Calculated properties

We ran PET-OMat-S (machine-learned potential) on Ni4GeSi3 (Pm, no. 6) (+3% biaxial strain in the (001) plane) and found that its mean atomic volume is 12.8 Å^3/atom.
We ran SevenNet-l3i5 (machine-learned potential) on the Nb-Ru compound NbRu (P4/mmm, no. 123) and found that its ΔE relative to the CsCl-type structure is -3.85 meV per atom.
When Sc2InN3 (scandium indium nitride) (Immm, no. 71) (-3% uniaxial strain along [010], other dimensions held) is calculated with LDA, the hole effective mass (harmonic mean over directions) is 0.489 m_e.
We ran MACE-MPA-0+D3(BJ) (machine-learned potential) on fluorite hafnium dioxide and found that its θD from elastic constants is 495.9 K. In the lab, HfO2 (P21/c) shows a Debye temperature of 484 K (polycrystal, from elastic constants, from sonic-resonance elastic moduli).